Computed values

| compound | symmetry | system | experiment | theory | average volume per atom [Å^3/atom] |
|---|---|---|---|---|---|
| TaPd | P4/nmm | - | - | vdW-DF3-opt1 | 16 |
| CoPtGe | F-43m, no. 216 | - | - | optB86b-vdW | 15 |
| WPt5 | P-62m, no. 189 | under uniaxial strain of +3% in the [1-100] direction | - | EAM (force field) | 16 |
| InSb | I41/amd, no. 141 | - | InSb (F-43m): volume = 34.12 Å³/atom (diffraction) | r²SCAN+D3(BJ)-ATM | 27 |
| Zr4CO | P2/m, no. 10 | - | - | WC | 16 |
| AlBN2 | P3m1 | at 2.5 GPa | - | DFT-r2SCAN | 8 |
| Ru2Rh | P63/mmc, no. 194 | - | - | DFT-r2SCAN | 14 |
| Rh2Sb | P63/mmc, no. 194 | - | Rh2Sb (Pnma): volume = 15.89 Å³/atom (diffraction) | MACE-MPA-0 (machine-learned potential) | 18 |
| ZrCuGe | P63/mmc, no. 194 | - | - | DFT (LDA) | 16 |
| NbWS3Se | P3m1, no. 156 | - | - | DFT (LDA) | 18 |
| Ti2VGe2Si4 | C222 | - | - | optPBE-vdW | 15 |
| TlI | P21/m, no. 11 | - | TlI (Pm-3m): volume = 36.99 Å³/atom (diffraction) | rVV10 | 39 |
| Be2SSe | P-4m2, no. 115 | biaxial ε_∥ = -1%, (100) plane | - | PET-OMAD-S+D3(BJ) (machine-learned potential) | 15 |
| AgAuSn2 | P4/mmm, no. 123 | - | - | DFT-PBEsol | 21 |
| Ti5In | P4/mmm, no. 123 | - | - | DFT (LDA) | 17 |
| A-type Y2O3 | P-3m1, no. 164 | - | Y2O3 (Ia-3): volume = 14.90 Å³/atom (295 K, diffraction) | r²SCAN+rVV10 | 13 |
| KScSeTe | R3m | - | - | DFT-r2SCAN | 29 |
| RbTlSiSe3 | P1, no. 1 | - | - | r²SCAN+rVV10 | 30 |
| K2Mg2SbP | P21/m, no. 11 | periodic 2/2 multilayer | - | DFT-r2SCAN | 28 |
| Ba2InPO6 | Fm-3m, no. 225 | biaxial ε_∥ = +1.5%, (001) plane | - | PET-OMat-S (machine-learned potential) | 13 |
| PtTeBr2 | P21/m, no. 11 | - | - | rVV10 | 29 |
| CsRbLi4BiSb | Pmm2, no. 25 | 8 GPa | - | DFT-r2SCAN | 24 |
| Sr2MgZn | P4/mmm, no. 123 | - | - | PBEsol+SOC | 31 |
| ZrAgSn | P63mc, no. 186 | - | - | DFT-PBEsol | 20 |
| ZrCo2Si2 | I4/mmm, no. 139 | - | - | DFT-r2SCAN | 13 |
| SnSi2CGe2 | I-4m2 | - | - | MS-B86bl | 19 |
| Cs2K2Mg4SbAs3 | I4mm, no. 107 | - | - | DFT-PBEsol | 30 |
| CuPt-ordered Ga2PAs | - | - | - | mBEEF | 22 |
| SnSiGe5C | Cm | - | - | r²SCAN+SOC | 21 |
| In3Ga3Sb2P4 | Cm, no. 8 | biaxial ε_∥ = +1.6%, (001) plane | - | DFT-PBEsol | 26 |
| LaYTe2N6 | Amm2 | - | - | DFT-PBEsol | 15 |
| Ag2CoAl3 | P4/mmm, no. 123 | - | - | DFT-r2SCAN | 15 |